DFT results

BaSr2Ti3O9 (P-3m1) (+2.25% biaxial strain in the (0001) plane) was studied in PBEsol (remark: doubtful: the result may have an error that comes from the set-up or the analysis), where its mean electron effective mass equals 0.56 m_e.
tetragonal SnPbO<sub>2</sub>S (#123) was studied in PBEsol, where its formation energy equals -0.9 eV/atom.
SiGe (P3m1) (at 3 GPa) was studied in PBE, where its calculated band gap equals 0.3 eV. In the lab, Si0.5Ge0.5 (alloy, amorphous) shows an optical gap of 1.45 eV (film, hydrogenated a-Si,Ge:H, about 50 at.% Ge, glow discharge, Tauc plot).
delta-NbN was studied in PBEsol, where its volume equals 11 Å³/atom. Experimentally, it has a volume of 10.50 Å³/atom (diffraction).
Li2Cr3SeO8 (R-3m) was studied in PET-OMat-S (machine-learned potential), where its volume equals 11 Å³/atom.
delafossite AlAgO<sub>2</sub> (#166) was studied in r²SCAN, where its mean electron effective mass equals 0.33 m_e.
Within r²SCAN, InGa3PSb3 (R3m) (remark: doubtful: it includes the strain energy of another functional's geometry) is found to have a formation energy of -0.2 eV/atom.
Within PBE, LiFe6Ge3Si (R3m) (-1.2% uniaxial strain along [0001]) is found to have a net magnetic moment of 0.8 μB/atom.
tetragonal TiPdGe (#129) was studied in SevenNet-l3i5 (machine-learned potential) (remark: doubtful: the cell is unstable against strain in DFT), where its elastic constant C11 equals 107.2 GPa, its elastic constant C12 equals 71.68 GPa, its elastic constant C13 equals 115.4 GPa, its elastic constant C33 equals 241.1 GPa and its elastic constant C44 equals -3.78 GPa.
orthorhombic BeBrCl (#46) was studied in LDA (remark: doubtful), where its hole mass (harmonic mean over directions) equals 4.131 m_e.
Within PET-OMAD-S (machine-learned potential), monoclinic ordered Mg<sub>0.25</sub>Cd<sub>0.25</sub>Zn<sub>0.5</sub>O (#6) is found to have a volume of 13 Å³/atom.
Within PBEsol, Zr2CS MAX phase (P63/mmc) (at 2.5 GPa) is found to have a volume of 15 Å³/atom. Experiment gives Zr2CS (P63/mmc) at ambient pressure a volume of 15.12 Å³/atom (diffraction).
monoclinic Al<sub>3</sub>Ga<sub>3</sub>As<sub>5</sub>Sb (#8) (+2% biaxial strain in the (001) plane) was studied in r²SCAN, where its volume equals 25 Å³/atom.
Within PET-OMat-S (machine-learned potential), GdHf2Ge2 (I4/mmm) is found to have a formation energy of -0.6 eV/atom.
TiMoS4 (P-6m2) was studied in PBE (remark: doubtful: the average over energy may be far from the value at the Fermi level itself, and can even change the other way), where its density of states within about 0.2 eV of the Fermi level equals 0.200 states/eV per atom.
Within BLYP, Ba2HgB2O6 (R-3m) (at 12 GPa) is found to have a calculated smallest direct gap of 2.041 eV.